Calculated properties

## FeAs2 (space group Pnnm), temperature: 300
Boltzmann equation in PET-MAD (on a structure that the potential relaxed and DFT didn't) results
orientationally averaged κph at room temperature from the BTE with MLIP force constants: 35.60 W m-1 K-1
phonon thermal conductivity in the direction of highest conductivity at room temperature from Boltzmann transport calculations with an ML potential: 39.20 W m-1 K-1
LTC in the most thermally resistive direction at room temperature from the phonon Boltzmann equation with MLIP force constants: 32.3 W m-1 K-1
lattice thermal conductivity anisotropy ratio κ_max/κ_min at room temperature (BTE, machine-learned potential): 1.21
MLIP-BTE average κ_lat at room temperature with no isotope scattering: 35.80 W m-1 K-1
phonon ⟨Γ/ω⟩ at room temperature (MLIP, BTE): 0.3 %

## RbY(TeO3)2 (space group P2_1/c), temperature: 300
Boltzmann equation in PET-MAD, on a structure that the potential relaxed and DFT didn't results
orientationally averaged κph at room temperature from the BTE with MLIP force constants: 0.77 W m-1 K-1
phonon thermal conductivity in the direction of highest conductivity at room temperature from Boltzmann transport calculations with an ML potential: 1.01 W m-1 K-1
LTC in the most thermally resistive direction at room temperature from the phonon Boltzmann equation with MLIP force constants: 0.63 W m-1 K-1
lattice thermal conductivity anisotropy ratio κ_max/κ_min at room temperature (BTE, machine-learned potential): 1.60
MLIP-BTE average κ_lat at room temperature with no isotope scattering: 0.77 W m-1 K-1
phonon ⟨Γ/ω⟩ at room temperature (MLIP, BTE): 7.4 %

## strontium bismuth oxide (SrBi2O6) (space group P-31m), temperature: 300
Boltzmann equation in PET-MAD, on a structure that the potential relaxed and DFT didn't results
orientationally averaged κph at room temperature from the BTE with MLIP force constants: 6.00 W m-1 K-1
phonon thermal conductivity in the direction of highest conductivity at room temperature from Boltzmann transport calculations with an ML potential: 7.16 W m-1 K-1
LTC in the most thermally resistive direction at room temperature from the phonon Boltzmann equation with MLIP force constants: 3.68 W m-1 K-1
lattice thermal conductivity anisotropy ratio κ_max/κ_min at room temperature (BTE, machine-learned potential): 1.95
MLIP-BTE average κ_lat at room temperature with no isotope scattering: 6.01 W m-1 K-1
phonon ⟨Γ/ω⟩ at room temperature (MLIP, BTE): 1.2 %

## CsKSn2 intermetallic (space group C2/c), temperature: 300
Boltzmann equation in PET-MAD, on a structure that the potential relaxed and DFT didn't results
orientationally averaged κph at room temperature from the BTE with MLIP force constants: 0.23 W m-1 K-1
phonon thermal conductivity in the direction of highest conductivity at room temperature from Boltzmann transport calculations with an ML potential: 0.25 W m-1 K-1
LTC in the most thermally resistive direction at room temperature from the phonon Boltzmann equation with MLIP force constants: 0.21 W m-1 K-1
lattice thermal conductivity anisotropy ratio κ_max/κ_min at room temperature (BTE, machine-learned potential): 1.16
MLIP-BTE average κ_lat at room temperature with no isotope scattering: 0.23 W m-1 K-1
phonon ⟨Γ/ω⟩ at room temperature (MLIP, BTE): 5.7 %

## La2NBr3 (space group C2/c), temperature: 300
Boltzmann equation in PET-MAD, on a structure that the potential relaxed and DFT didn't results
orientationally averaged κph at room temperature from the BTE with MLIP force constants: 0.76 W m-1 K-1
phonon thermal conductivity in the direction of highest conductivity at room temperature from Boltzmann transport calculations with an ML potential: 1.32 W m-1 K-1
LTC in the most thermally resistive direction at room temperature from the phonon Boltzmann equation with MLIP force constants: 0.42 W m-1 K-1
lattice thermal conductivity anisotropy ratio κ_max/κ_min at room temperature (BTE, machine-learned potential): 3.11
MLIP-BTE average κ_lat at room temperature with no isotope scattering: 0.77 W m-1 K-1
phonon ⟨Γ/ω⟩ at room temperature (MLIP, BTE): 6.0 %

## BaICl (space group Pnma), temperature: 300
Boltzmann equation in PET-MAD, on a structure that the potential relaxed and DFT didn't results
orientationally averaged κph at room temperature from the BTE with MLIP force constants: 1.17 W m-1 K-1
phonon thermal conductivity in the direction of highest conductivity at room temperature from Boltzmann transport calculations with an ML potential: 1.19 W m-1 K-1
LTC in the most thermally resistive direction at room temperature from the phonon Boltzmann equation with MLIP force constants: 1.14 W m-1 K-1
lattice thermal conductivity anisotropy ratio κ_max/κ_min at room temperature (BTE, machine-learned potential): 1.04
MLIP-BTE average κ_lat at room temperature with no isotope scattering: 1.17 W m-1 K-1
phonon ⟨Γ/ω⟩ at room temperature (MLIP, BTE): 3.0 %

## rubidium bismuth sulfide (Rb3BiS4) (space group R3c), temperature: 300
Boltzmann equation in PET-MAD, on a structure that the potential relaxed and DFT didn't results
orientationally averaged κph at room temperature from the BTE with MLIP force constants: 0.29 W m-1 K-1
phonon thermal conductivity in the direction of highest conductivity at room temperature from Boltzmann transport calculations with an ML potential: 0.30 W m-1 K-1
LTC in the most thermally resistive direction at room temperature from the phonon Boltzmann equation with MLIP force constants: 0.29 W m-1 K-1
lattice thermal conductivity anisotropy ratio κ_max/κ_min at room temperature (BTE, machine-learned potential): 1.03
MLIP-BTE average κ_lat at room temperature with no isotope scattering: 0.30 W m-1 K-1
phonon ⟨Γ/ω⟩ at room temperature (MLIP, BTE): 7.9 %

## SrB2Se4 (space group Cccm), temperature: 300, grain: 50
Boltzmann equation in PET-MAD, on a structure that the potential relaxed and DFT didn't results
orientationally averaged κph at room temperature from the BTE with MLIP force constants: 3.95 W m-1 K-1
phonon thermal conductivity in the direction of highest conductivity at room temperature from Boltzmann transport calculations with an ML potential: 7.31 W m-1 K-1
LTC in the most thermally resistive direction at room temperature from the phonon Boltzmann equation with MLIP force constants: 2.13 W m-1 K-1
lattice thermal conductivity anisotropy ratio κ_max/κ_min at room temperature (BTE, machine-learned potential): 3.44
MLIP-BTE average κ_lat at room temperature with no isotope scattering: 4.23 W m-1 K-1
phonon ⟨Γ/ω⟩ at room temperature (MLIP, BTE): 1.3 %

## chalcopyrite CuBS2, temperature: 300
Boltzmann equation in PET-MAD, on a structure that the potential relaxed and DFT didn't results
orientationally averaged κph at room temperature from the BTE with MLIP force constants: 10.39 W m-1 K-1
phonon thermal conductivity in the direction of highest conductivity at room temperature from Boltzmann transport calculations with an ML potential: 11.59 W m-1 K-1
LTC in the most thermally resistive direction at room temperature from the phonon Boltzmann equation with MLIP force constants: 9.79 W m-1 K-1
lattice thermal conductivity anisotropy ratio κ_max/κ_min at room temperature (BTE, machine-learned potential): 1.18
MLIP-BTE average κ_lat at room temperature with no isotope scattering: 10.54 W m-1 K-1
phonon ⟨Γ/ω⟩ at room temperature (MLIP, BTE): 1.6 %

## PtHf2N2Se2 (space group C2/m), temperature: 300
Boltzmann equation in PET-MAD, on a structure that the potential relaxed and DFT didn't results
orientationally averaged κph at room temperature from the BTE with MLIP force constants: 10.08 W m-1 K-1
phonon thermal conductivity in the direction of highest conductivity at room temperature from Boltzmann transport calculations with an ML potential: 13.39 W m-1 K-1
LTC in the most thermally resistive direction at room temperature from the phonon Boltzmann equation with MLIP force constants: 6.33 W m-1 K-1
lattice thermal conductivity anisotropy ratio κ_max/κ_min at room temperature (BTE, machine-learned potential): 2.11
MLIP-BTE average κ_lat at room temperature with no isotope scattering: 10.22 W m-1 K-1
phonon ⟨Γ/ω⟩ at room temperature (MLIP, BTE): 0.9 %

## ScGeAsS2 (space group Pmn2_1), temperature: 300
Boltzmann equation in PET-OMAD (on a structure that the potential relaxed and DFT didn't) results
orientationally averaged κph at room temperature from the BTE with MLIP force constants: 5.90 W m-1 K-1
phonon thermal conductivity in the direction of highest conductivity at room temperature from Boltzmann transport calculations with an ML potential: 9.70 W m-1 K-1
LTC in the most thermally resistive direction at room temperature from the phonon Boltzmann equation with MLIP force constants: 2.60 W m-1 K-1
lattice thermal conductivity anisotropy ratio κ_max/κ_min at room temperature (BTE, machine-learned potential): 3.73
MLIP-BTE average κ_lat at room temperature with no isotope scattering: 6.00 W m-1 K-1
phonon ⟨Γ/ω⟩ at room temperature (MLIP, BTE): 1.2 %

## α-Na2UO4, temperature: 300
Boltzmann equation in PET-OMat, on a structure that the potential relaxed and DFT didn't results
orientationally averaged κph at room temperature from the BTE with MLIP force constants: 3.03 W m-1 K-1
phonon thermal conductivity in the direction of highest conductivity at room temperature from Boltzmann transport calculations with an ML potential: 6.01 W m-1 K-1
LTC in the most thermally resistive direction at room temperature from the phonon Boltzmann equation with MLIP force constants: 1.44 W m-1 K-1
lattice thermal conductivity anisotropy ratio κ_max/κ_min at room temperature (BTE, machine-learned potential): 4.16
MLIP-BTE average κ_lat at room temperature with no isotope scattering: 3.03 W m-1 K-1
phonon ⟨Γ/ω⟩ at room temperature (MLIP, BTE): 4.4 %

## barium mercury phosphide (BaHg2P2) (space group P-3m1), temperature: 300
Boltzmann equation in PET-MAD, on a structure that the potential relaxed and DFT didn't results
orientationally averaged κph at room temperature from the BTE with MLIP force constants: 1.00 W m-1 K-1
phonon thermal conductivity in the direction of highest conductivity at room temperature from Boltzmann transport calculations with an ML potential: 1.18 W m-1 K-1
LTC in the most thermally resistive direction at room temperature from the phonon Boltzmann equation with MLIP force constants: 0.62 W m-1 K-1
lattice thermal conductivity anisotropy ratio κ_max/κ_min at room temperature (BTE, machine-learned potential): 1.92
MLIP-BTE average κ_lat at room temperature with no isotope scattering: 1.00 W m-1 K-1
phonon ⟨Γ/ω⟩ at room temperature (MLIP, BTE): 7.9 %

## ZnBr2 (space group P3121), temperature: 300
Boltzmann equation in PET-MAD, on a structure that the potential relaxed and DFT didn't results
orientationally averaged κph at room temperature from the BTE with MLIP force constants: 0.37 W m-1 K-1
phonon thermal conductivity in the direction of highest conductivity at room temperature from Boltzmann transport calculations with an ML potential: 0.56 W m-1 K-1
LTC in the most thermally resistive direction at room temperature from the phonon Boltzmann equation with MLIP force constants: 0.28 W m-1 K-1
lattice thermal conductivity anisotropy ratio κ_max/κ_min at room temperature (BTE, machine-learned potential): 1.98
MLIP-BTE average κ_lat at room temperature with no isotope scattering: 0.38 W m-1 K-1
phonon ⟨Γ/ω⟩ at room temperature (MLIP, BTE): 7.2 %

## LiTcN2 (space group P63/mmc), temperature: 300
Boltzmann equation in PET-OMat, on a structure that the potential relaxed and DFT didn't results
orientationally averaged κph at room temperature from the BTE with MLIP force constants: 16.38 W m-1 K-1
phonon thermal conductivity in the direction of highest conductivity at room temperature from Boltzmann transport calculations with an ML potential: 22.90 W m-1 K-1
LTC in the most thermally resistive direction at room temperature from the phonon Boltzmann equation with MLIP force constants: 3.34 W m-1 K-1
lattice thermal conductivity anisotropy ratio κ_max/κ_min at room temperature (BTE, machine-learned potential): 6.85
MLIP-BTE average κ_lat at room temperature with no isotope scattering: 16.48 W m-1 K-1
phonon ⟨Γ/ω⟩ at room temperature (MLIP, BTE): 3.8 %

## sodium lithium rhenium nitride (NaLiRe2N4) (space group P-3m1), temperature: 300
Boltzmann equation in PET-MAD (on a structure that the potential relaxed and DFT didn't) results
orientationally averaged κph at room temperature from the BTE with MLIP force constants: 42.70 W m-1 K-1
phonon thermal conductivity in the direction of highest conductivity at room temperature from Boltzmann transport calculations with an ML potential: 60.10 W m-1 K-1
LTC in the most thermally resistive direction at room temperature from the phonon Boltzmann equation with MLIP force constants: 7.70 W m-1 K-1
lattice thermal conductivity anisotropy ratio κ_max/κ_min at room temperature (BTE, machine-learned potential): 7.77
MLIP-BTE average κ_lat at room temperature with no isotope scattering: 43.50 W m-1 K-1
phonon ⟨Γ/ω⟩ at room temperature (MLIP, BTE): 0.9 %

## BaY2S4 (space group Pnma), temperature: 300
Boltzmann equation in PET-MAD, on a structure that the potential relaxed and DFT didn't results
orientationally averaged κph at room temperature from the BTE with MLIP force constants: 3.17 W m-1 K-1
phonon thermal conductivity in the direction of highest conductivity at room temperature from Boltzmann transport calculations with an ML potential: 4.91 W m-1 K-1
LTC in the most thermally resistive direction at room temperature from the phonon Boltzmann equation with MLIP force constants: 2.28 W m-1 K-1
lattice thermal conductivity anisotropy ratio κ_max/κ_min at room temperature (BTE, machine-learned potential): 2.15
MLIP-BTE average κ_lat at room temperature with no isotope scattering: 3.18 W m-1 K-1
phonon ⟨Γ/ω⟩ at room temperature (MLIP, BTE): 1.6 %

## Ca2CuNSe (space group P4/mmm), temperature: 300
Boltzmann equation in PET-MAD, on a structure that the potential relaxed and DFT didn't results
orientationally averaged κph at room temperature from the BTE with MLIP force constants: 6.72 W m-1 K-1
phonon thermal conductivity in the direction of highest conductivity at room temperature from Boltzmann transport calculations with an ML potential: 10.53 W m-1 K-1
LTC in the most thermally resistive direction at room temperature from the phonon Boltzmann equation with MLIP force constants: 4.82 W m-1 K-1
lattice thermal conductivity anisotropy ratio κ_max/κ_min at room temperature (BTE, machine-learned potential): 2.19
MLIP-BTE average κ_lat at room temperature with no isotope scattering: 6.96 W m-1 K-1
phonon ⟨Γ/ω⟩ at room temperature (MLIP, BTE): 1.7 %

## SrTeS3 (space group P2_13), temperature: 300
Boltzmann equation in PET-MAD, on a structure that the potential relaxed and DFT didn't results
orientationally averaged κph at room temperature from the BTE with MLIP force constants: 0.90 W m-1 K-1
phonon thermal conductivity in the direction of highest conductivity at room temperature from Boltzmann transport calculations with an ML potential: 0.90 W m-1 K-1
LTC in the most thermally resistive direction at room temperature from the phonon Boltzmann equation with MLIP force constants: 0.90 W m-1 K-1
lattice thermal conductivity anisotropy ratio κ_max/κ_min at room temperature (BTE, machine-learned potential): 1.00
MLIP-BTE average κ_lat at room temperature with no isotope scattering: 0.90 W m-1 K-1
phonon ⟨Γ/ω⟩ at room temperature (MLIP, BTE): 3.4 %

## beryllium arsenide (BeAs) (space group P2_1/m), temperature: 300
Boltzmann equation in PET-MAD, on a structure that the potential relaxed and DFT didn't results
orientationally averaged κph at room temperature from the BTE with MLIP force constants: 27.98 W m-1 K-1
phonon thermal conductivity in the direction of highest conductivity at room temperature from Boltzmann transport calculations with an ML potential: 52.52 W m-1 K-1
LTC in the most thermally resistive direction at room temperature from the phonon Boltzmann equation with MLIP force constants: 11.95 W m-1 K-1
lattice thermal conductivity anisotropy ratio κ_max/κ_min at room temperature (BTE, machine-learned potential): 4.39
MLIP-BTE average κ_lat at room temperature with no isotope scattering: 27.98 W m-1 K-1
phonon ⟨Γ/ω⟩ at room temperature (MLIP, BTE): 0.8 %

## Th2COCl2 (space group P-4m2), temperature: 300
Boltzmann equation in PET-MAD, on a structure that the potential relaxed and DFT didn't results
orientationally averaged κph at room temperature from the BTE with MLIP force constants: 3.99 W m-1 K-1
phonon thermal conductivity in the direction of highest conductivity at room temperature from Boltzmann transport calculations with an ML potential: 5.38 W m-1 K-1
LTC in the most thermally resistive direction at room temperature from the phonon Boltzmann equation with MLIP force constants: 1.22 W m-1 K-1
lattice thermal conductivity anisotropy ratio κ_max/κ_min at room temperature (BTE, machine-learned potential): 4.41
MLIP-BTE average κ_lat at room temperature with no isotope scattering: 4.01 W m-1 K-1
phonon ⟨Γ/ω⟩ at room temperature (MLIP, BTE): 2.3 %

## α-cristobalite GeO2, temperature: 300
Boltzmann equation in PET-MAD (on a structure that the potential relaxed and DFT didn't) results
orientationally averaged κph at room temperature from the BTE with MLIP force constants: 7.20 W m-1 K-1
phonon thermal conductivity in the direction of highest conductivity at room temperature from Boltzmann transport calculations with an ML potential: 9.20 W m-1 K-1
LTC in the most thermally resistive direction at room temperature from the phonon Boltzmann equation with MLIP force constants: 6.20 W m-1 K-1
lattice thermal conductivity anisotropy ratio κ_max/κ_min at room temperature (BTE, machine-learned potential): 1.49
MLIP-BTE average κ_lat at room temperature with no isotope scattering: 7.30 W m-1 K-1
phonon ⟨Γ/ω⟩ at room temperature (MLIP, BTE): 2.0 %
measured: GeO2 (P42/mnm): thermal conductivity 52.9 W/(m K) (film, 1100 nm, along c, 300 K, time-domain thermoreflectance)

## RbLaO2 (space group R-3m), temperature: 300
Boltzmann equation in PET-MAD (on a structure that the potential relaxed and DFT didn't) results
orientationally averaged κph at room temperature from the BTE with MLIP force constants: 3.40 W m-1 K-1
phonon thermal conductivity in the direction of highest conductivity at room temperature from Boltzmann transport calculations with an ML potential: 4.30 W m-1 K-1
LTC in the most thermally resistive direction at room temperature from the phonon Boltzmann equation with MLIP force constants: 1.60 W m-1 K-1
lattice thermal conductivity anisotropy ratio κ_max/κ_min at room temperature (BTE, machine-learned potential): 2.61
MLIP-BTE average κ_lat at room temperature with no isotope scattering: 3.40 W m-1 K-1
phonon ⟨Γ/ω⟩ at room temperature (MLIP, BTE): 3.9 %

## thallium gold indium sulfide (TlAu2InS4) (space group P2/m), temperature: 300
Boltzmann equation in PET-MAD, on a structure that the potential relaxed and DFT didn't results
orientationally averaged κph at room temperature from the BTE with MLIP force constants: 3.94 W m-1 K-1
phonon thermal conductivity in the direction of highest conductivity at room temperature from Boltzmann transport calculations with an ML potential: 7.01 W m-1 K-1
LTC in the most thermally resistive direction at room temperature from the phonon Boltzmann equation with MLIP force constants: 2.38 W m-1 K-1
lattice thermal conductivity anisotropy ratio κ_max/κ_min at room temperature (BTE, machine-learned potential): 2.94
MLIP-BTE average κ_lat at room temperature with no isotope scattering: 3.94 W m-1 K-1
phonon ⟨Γ/ω⟩ at room temperature (MLIP, BTE): 2.7 %